Compound & Symmetry & System & Theory & Remark & Result & experimental value \\
\hline
PtS & P4$_{2}$/m & +1.5% equibiaxial strain in (001), other strain components zero & HSE06 & - & theoretical smallest valence-to-conduction band gap at the same k-point 1.242 eV; E$_{strain}$ 8.240 meV atom⁻¹; average in-plane stress (tensile positive) 4.985 GPa & unstrained PtS (P42/mmc): optical gap = 0.8 eV (298 K) \\
ordered Ga$_{0.4}$Al$_{0.6}$P$_{0.4}$Sb$_{0.6}$ & R3m & - & PBEsol0 & - & theoretical smallest valence-to-conduction band gap at the same k-point 1.654 eV & - \\
BaAg2TiF8 & P2/m & +1.5% biaxial strain in the (100) plane, other dimensions held & B3PW91 & - & theoretical smallest valence-to-conduction band gap at the same k-point 4.115 eV & - \\
GaN & R3m & - & AM05 & - & theoretical smallest valence-to-conduction band gap at the same k-point 1.881 eV & GaN (hexagonal, P63mc): band gap = 3.36 eV (300 K) \\
CdZn5O6 & P31m & on the lattice of MgZn5O6 & DD-RSH-CAM & - & theoretical smallest valence-to-conduction band gap at the same k-point 3.522 eV & - \\
ordered Mg$_{0.75}$Zn$_{0.25}$O & R-3m & [1-100] axis strained uniaxially by -0.8% & AM05 & - & theoretical smallest valence-to-conduction band gap at the same k-point 3.424 eV & - \\
Tl$_{3}$In$_{2}$Cl$_{2}$Br$_{3}$ & Cm & -1.2% equibiaxial strain in (001) & HSE06 & - & theoretical smallest valence-to-conduction band gap at the same k-point 2.508 eV; E$_{strain}$ 0.788 meV atom⁻¹; average in-plane stress (tensile positive) -0.290 GPa & - \\
KCoS$_{2}$ & R3m & - & HSE06 & - & theoretical smallest valence-to-conduction band gap at the same k-point 2.701 eV; hole effective mass (harmonic mean over directions) 0.964 m₀ & - \\
ordered ZnSn$_{0.75}$Ge$_{0.25}$N$_{2}$ & P1 & - & HSE06 & - & theoretical smallest valence-to-conduction band gap at the same k-point 1.775 eV & - \\
ordered MgS$_{0.6}$Se$_{0.2}$Te$_{0.2}$ & Imm2 & strained +4.5% in shear between [100] and [010] & vdW-DF-cx & - & theoretical smallest valence-to-conduction band gap at the same k-point 1.939 eV & - \\
BaO$_{2}$ & Cmcm & - & DD-r²SCANH & - & theoretical smallest valence-to-conduction band gap at the same k-point 5.990 eV & - \\
WTe2 & R3m & - & rev-vdW-DF2 & - & theoretical smallest valence-to-conduction band gap at the same k-point 1.077 eV & - \\
ordered GaP$_{0.5}$As$_{0.5}$ & P3m1 & strained +2.25% in shear between [11-20] and [1-100] & PBE0-1/3 & - & theoretical smallest valence-to-conduction band gap at the same k-point 2.674 eV & GaP0.5As0.5 (alloy, F-43m): smallest direct gap = 2.04 eV (polycrystal, 1e+17 carriers per cm³, 300 K, electroreflectance) \\
Si & P2$_{1}$/m & - & HSE12s & - & theoretical smallest valence-to-conduction band gap at the same k-point 0.754 eV & Si (phase not stated): smallest direct gap = 3.4 eV (4 K) \\
ordered BeZn$_{0.5}$Hg$_{0.5}$S$_{2}$ & P-42m & -0.5% equibiaxial strain in (001) & GLLB-SC & - & theoretical smallest valence-to-conduction band gap at the same k-point 3.122 eV & - \\
ordered Zr$_{0.5}$Ti$_{0.5}$SnC$_{2}$ & P3m1 & - & HSE12s & - & theoretical smallest valence-to-conduction band gap at the same k-point 2.137 eV & - \\
HfOSe & P4/nmm & in the HfOS lattice & B1WC & - & theoretical smallest valence-to-conduction band gap at the same k-point 1.318 eV & - \\
Pb$_{3}$SSe$_{2}$ & C2/c & - & r²SCAN+rVV10 & - & theoretical smallest valence-to-conduction band gap at the same k-point 0.572 eV & - \\
zinc-blende Si$_{0.5}$Ge$_{0.5}$ & F-43m & [001] axis strained uniaxially by +3.6% & PBEsol & - & theoretical smallest valence-to-conduction band gap at the same k-point 1.267 eV & - \\
ScSn3C3N & Pm & - & r2SCAN & - & theoretical smallest valence-to-conduction band gap at the same k-point 1.723 eV & - \\
Sr3PbSe4 & Pmmm & - & HSE06 & - & theoretical smallest valence-to-conduction band gap at the same k-point 2.623 eV; hole effective mass (harmonic mean over directions) 0.403 m₀ & - \\
CSi9 & Imm2 & - & GFN1-xTB (tight binding) & doubtful: the gap is so narrow that the bands may be crossed or inverted & theoretical smallest valence-to-conduction band gap at the same k-point 0.139 eV & - \\
MoO$_{3}$-II & - & [001] axis strained uniaxially by -0.75% & HISS+SOC & - & theoretical smallest valence-to-conduction band gap at the same k-point 4.950 eV & MoO3 (orthorhombic alpha-MoO3, Pnma): smallest direct gap = 3.2 eV (nanostructure, diffuse reflectance spectroscopy) \\
Sr$_{3}$N$_{2}$ & R-3c & - & LDA & - & theoretical smallest valence-to-conduction band gap at the same k-point 0.305 eV & - \\
ordered Na$_{0.5}$Li$_{1.5}$BF$_{5}$ & C2/m & -0.5% equibiaxial strain in (001) & LDA & - & theoretical smallest valence-to-conduction band gap at the same k-point 7.204 eV & - \\
ZrMnCoGe & F-43m & -1.5% equibiaxial strain in (001) & B3LYP+SOC & - & theoretical smallest valence-to-conduction band gap at the same k-point 1.683 eV; E$_{strain}$ 7.082 meV atom⁻¹; average in-plane stress (tensile positive) -5.537 GPa & - \\
rutile SnO2 & P42/mnm & - & GW (G0W0@PBEsol) & - & theoretical smallest valence-to-conduction band gap at the same k-point 2.733 eV & band gap = 3.6 eV (300 K, optical) \\
Li$_{2}$O & P4$_{2}$/mnm & +1% equibiaxial strain in (001) & LDA & - & theoretical smallest valence-to-conduction band gap at the same k-point 3.348 eV & - \\
8H-ZnS & P63mc & +0.8% biaxial strain in the (11-20) plane & TM & - & theoretical smallest valence-to-conduction band gap at the same k-point 2.194 eV & unstrained ZnS (8H, P63mc): band gap = 3.83 eV \\
ordered Hg$_{0.25}$Zn$_{0.75}$S$_{0.25}$Te$_{0.75}$ & P3m1 & - & revPBE0 & - & theoretical smallest valence-to-conduction band gap at the same k-point 1.242 eV & - \\
MgAg$_{2}$GeS$_{4}$ & P-42m & - & DD-r²SCANH & - & theoretical smallest valence-to-conduction band gap at the same k-point 1.960 eV & - \\
RbLiGeF6 & P312 & on the lattice of CsLiGeF6 & LDA & - & theoretical smallest valence-to-conduction band gap at the same k-point 5.908 eV & - \\